Ge2NSc2V2 [I4/mmm] by PBEsol+DMFT → largest screened d-shell local moment in the paramagnetic phase 0.443 μB, maximum short-time (τ = 0) d-shell moment 1.888 μB
Al2CoCu2 [Fmmm] by PBEsol → atomic volume 11.8 Å^3/atom
Hf2NiPdSi4 [Pm], substitutional antimony impurity at the silicon site (Sb_Si) (site 4 of 4), substitution level 1/16 by r2SCAN+SOC → electronic density of states near the Fermi level (within about 0.4 eV) 0.449 states/eV per atom
AlGa6N3P4 [R3m], neutral aluminum-on-gallium antisite defect (Al_Ga) (site 2 of 6), 42-atom host supercell by OFR2 → calculated gap between the highest occupied and lowest unoccupied levels 0.000 eV
IrTe2Zr6 [P31m], neutral iridium-on-tellurium antisite defect (Ir_Te), 27-atom host supercell by HSE12s → electronic density of states near the Fermi level (within about 0.4 eV) 0.621 states/eV per atom
Au2SnSr3 [P4/mmm] by PBEsol (remark: without LO-TO splitting) → highest optical phonon frequency at Γ 140 cm⁻¹
Cl4Mg4SeTe [C2/m] by MS-B86bl → hole effective mass (harmonic mean over directions) 0.399 m₀
MnRhP [Pnma] by HSE06 → net magnetization 1.12 μB/atom [measured: MnRhP (P-62m): saturation moment per atom 1.067 μB (single crystal, 2 K, SQUID magnetometry)]
Ga3AlAs4 [R3m], Pb substituting for Al (site 2 of 2), 1 in 6 by PBEsol (remark: doubtful: it relaxed to a cell whose proportions differ from the given one's by over 8%) → net spin magnetisation per cell 0.374 μB, largest on-site spin moment 0.044 μB
PdNi5 [P-6m2], (11-20) surface, 5.1 Å film by N12 → electronic density of states near the Fermi level (within about 0.2 eV) 1.839 states/eV per atom, electron spin polarization in an energy window around E_F -80.60 %, largest on-site spin moment 0.745 μB
KCdN3O6 [R3], Mg substituting for K, 1 in 4 by PBEsol → net spin magnetisation per cell 1 μB, largest on-site spin moment 0.106 μB
AlMg2Rh2 [P4/mbm] by SevenNet-l3i5 (machine-learned potential) (remark: without LO-TO splitting) → highest optical phonon frequency at Γ 338 cm⁻¹
Al2C5Hf2Si2 [R3m], neutral aluminum-on-hafnium antisite defect (Al_Hf) (6-fold site), pure-element reservoirs, 44-atom supercell by r2SCAN+SOC → E_f 2.92 eV
Ag6AlAu2 [Immm] by EAM (force field) → bulk modulus B 115 GPa
Bi4MgO8 [P1], substitutional selenium impurity at the bismuth site (Se_Bi) (site 3 of 4), substitution level 1/8 by PBEsol → substitution energy E_sub 0.68 eV
CuSnZr [P31m], neutral copper self-interstitial (Cu_i), pure-element reservoirs, 27-atom supercell by MACE-MPA-0 (machine-learned potential) → E_f 1.37 eV
Cu2HfSe5Sr2 [C2/m], (010) slab, 8.0 Å thick by r2SCAN+SOC (remark: doubtful: it includes the strain energy of another functional's geometry) → specific surface energy 0.51 J/m2
GeOSe2Sr [P2_12_12_1] by HISS → average electron effective mass 0.32 m₀
Ir2ZnZr [Fm-3m], (110) slab, 8.9 Å thick by PET-OMat-S (machine-learned potential) → specific surface energy 1.81 J/m2
beta-B2Mo [R-3m], substitutional tin impurity at the molybdenum site (Sn_Mo), substitution level 1/8 by HISS → electronic density of states near the Fermi level (within about 0.4 eV) 0.175 states/eV per atom
Cd2Li4S5SeSi2Te2 [P1] by MACE-MPA-0 (machine-learned potential) → atomic volume 23.7 Å^3/atom
AsC2SeTi4 [P-6m2], neutral titanium vacancy (V_Ti) (site 2 of 2), pure-element reservoirs, 32-atom supercell by PBEsol → E_f 5.25 eV
N3TaZr [Pnma], (100) slab, 8.6 Å thick by HSE06 → electron affinity χ 4.50 eV
chalcopyrite GeMgP2, substitutional niobium impurity at the germanium site (Nb_Ge), substitution level 1/8 by PBEsol+SOC → net spin magnetisation per cell 0.997 μB, largest on-site spin moment 0.517 μB, largest orbital moment magnitude on any atom 0.020 μB
La2O6W [P2_1/c], neutral hydrogen interstitial (H_i), 36-atom host supercell by HSE06 → calculated largest energy gap near the Fermi level 3.382 eV, calculated gap between the highest occupied and lowest unoccupied levels 1.407 eV, net spin magnetisation per cell 1 μB, largest on-site spin moment 0.451 μB
Ni8Ti3Zr5 [I4/mmm] by EAM (force field) → atomic volume 15.0 Å^3/atom
cubic Al3Ti by r2SCAN-L → electronic density of states near the Fermi level (within about 0.4 eV) 0.554 states/eV per atom
Cl2CrO2Tl [Pmm2], two-dimensional crystal, number of layers: 2 by rVV10 → largest on-site spin moment 2.518 μB
SrPdCuAsSb [P4/nmm], (100) surface, 6.8 Å film by r2SCAN → specific surface energy 0.73 J/m2
TiRu5Si4 [P4/mmm] by PBEsol → electronic density of states near the Fermi level (within about 0.4 eV) 0.255 states/eV per atom
Al4Co5W [P4/mmm], (110) slab, 5.9 Å thick by HSE06 → vacuum work function 4.65 eV
Ga4IrLa2Rh3 [P-4m2], neutral rhodium vacancy (V_Rh) (site 3 of 3), pure-element reservoirs, 30-atom supercell by HSE06 (remark: doubtful: it includes the strain energy of another functional's geometry) → E_f 2.18 eV